Simulation summary

With PBEsol, we obtain for Tl2SeBr6 (I4/m) a mean electronic relative permittivity of 6.441 and a long-wavelength refractive index (mean over directions) of 2.538.
As measured, unstrained P (orthorhombic A17 black phosphorus, Cmce) has a highest zone-centre phonon of 467 cm⁻¹ (Raman). Calculations on black P (Cmce) (uniaxially strained by -2.25% along [100], zero transverse strain) with rVV10 (remark: without LO-TO splitting) yield a top optical phonon of 468 cm⁻¹.
With PET-MAD-S 1.6 (machine-learned potential), we obtain for Ta2Nb7 (C2/m) (+2% isotropic strain within the (100) plane) (remark: without LO-TO splitting) a top optical phonon of 173 cm⁻¹.
With PBEsol, we obtain for Ba2Zn4AlGaIn2 (Amm2) a volume of 23 Å³ per atom.
With rVV10, we obtain for CaN2Cl2 (C2/m) (+1.6% isotropic strain within the (001) plane) a theoretical smallest direct gap of 5.360 eV.
Calculations on LaInS2 (R-3m) with PBEsol yield an elastic constant C13 of 32.14 GPa, an elastic constant C33 of 65.53 GPa, an elastic constant C44 of 22.36 GPa, a Poisson's ratio (Hill average) of 0.296, a longitudinal speed of sound in a polycrystal of 3.861 km/s and a transverse speed of sound in a polycrystal of 2.077 km/s.
With LDA (VWN), we obtain for ZrNbW2Ge2 (P4mm) (using the ZrNbV2Ge2 cell parameters) a density of states within about 0.2 eV of the Fermi level of 0.506 states/eV per atom.
With r2SCAN, we obtain for brookite TiO2 (uniaxially strained by +1.6% along [001], zero transverse strain) a mean distance to the nearest neighbour of 1.881 Å, a shortest distance from O to its first shell of neighbours of 1.860 Å and a longest distance from O to its first shell of neighbours of 2.092 Å.